Computed values

compound; symmetry; method; KR (300 K, MLIP) [GPa]; measured
chalcopyrite ZnGeP2; I-42d, #122; a learned potential, Reuss's bound at 300 K, on a structure that the potential relaxed and DFT didn't; 84.2; bulk modulus 79 GPa (energy-dispersive x-ray diffraction in a diamond anvil cell)